{"formula": "Nb3Te5", "sg": "P1", "xc": "r2SCAN+rVV10", "average volume per atom [Å3/atom]": 25.5}
{"formula": "K2BaCd2O4", "sg": "C2/m", "xc": "r²SCAN", "average volume per atom [Å3/atom]": 19.9}
{"formula": "Ag3VO4", "sg": "P-43n", "xc": "r²SCAN", "average volume per atom [Å3/atom]": 14.2, "observed": "Ag3VO4 (C2/c): volume = 14.55 Å³/atom (153 K, diffraction)"}
{"formula": "Mn7Co", "sg": "Im-3m", "xc": "r²SCAN", "average volume per atom [Å3/atom]": 13.9}
{"formula": "Na3ScU2Te6", "sg": "C2/m", "xc": "r2SCAN+rVV10", "average volume per atom [Å3/atom]": 31.4}
{"formula": "TlMn2SnO6", "sg": "P1", "xc": "r2SCAN+U", "average volume per atom [Å3/atom]": 12.1}
{"formula": "BaNiCu", "sg": "P2_1/m", "xc": "r2SCAN+rVV10", "average volume per atom [Å3/atom]": 28.2}
{"formula": "Li2ThTe3", "sg": "C2/m", "xc": "r2SCAN+rVV10", "average volume per atom [Å3/atom]": 29.3}
{"formula": "Rb2LiBO3", "sg": "C2", "xc": "r²SCAN", "average volume per atom [Å3/atom]": 15.1}
{"formula": "K2Na2Gd4Nb2O13", "sg": "C2/c", "xc": "r²SCAN", "average volume per atom [Å3/atom]": 14.7, "observed": "volume = 14.74 Å³/atom (294 K, diffraction)"}
{"formula": "Ba2PuZrO6", "sg": "Fm-3m", "xc": "r2SCAN+U", "average volume per atom [Å3/atom]": 16.0}
{"formula": "SnTeI6", "sg": "C2/m", "xc": "r2SCAN+rVV10", "average volume per atom [Å3/atom]": 40.1}
{"formula": "GdPt", "sg": "Pnma", "xc": "r²SCAN", "average volume per atom [Å3/atom]": 22.6, "observed": "volume = 22.25 Å³/atom (diffraction)"}
{"formula": "AcBeUN3", "sg": "P2_1/m", "xc": "r²SCAN", "average volume per atom [Å3/atom]": 15.1}
{"formula": "BaAu2ZnAl", "sg": "I-4m2", "xc": "r²SCAN", "average volume per atom [Å3/atom]": 23.1}
{"formula": "Sc2Fe2Co15", "sg": "R-3m", "xc": "r²SCAN", "average volume per atom [Å3/atom]": 12.2}
{"formula": "TaRh2Zn", "sg": "I4/mmm", "xc": "r²SCAN", "average volume per atom [Å3/atom]": 14.6}
{"formula": "Rb4IBr3", "sg": "I4/mmm", "xc": "r2SCAN+rVV10", "average volume per atom [Å3/atom]": 42.5}
{"formula": "Rb4BaMn3F12", "sg": "Im-3m", "xc": "r2SCAN+U", "average volume per atom [Å3/atom]": 17.6}
{"formula": "Hf4FePd", "sg": "P4/mcc", "xc": "r²SCAN", "average volume per atom [Å3/atom]": 18.9}
{"formula": "Mg4Ir2InSi", "sg": "P-6m2", "xc": "r²SCAN", "average volume per atom [Å3/atom]": 18.0}
{"formula": "K3LuGe2O7", "sg": "P6_3/mmc", "xc": "r²SCAN", "average volume per atom [Å3/atom]": 16.8}
{"formula": "Y2Mn5Co12", "sg": "R-3m", "xc": "r²SCAN", "average volume per atom [Å3/atom]": 13.5}
{"formula": "Ca2GaF7", "sg": "Pnma", "xc": "r²SCAN", "average volume per atom [Å3/atom]": 13.3}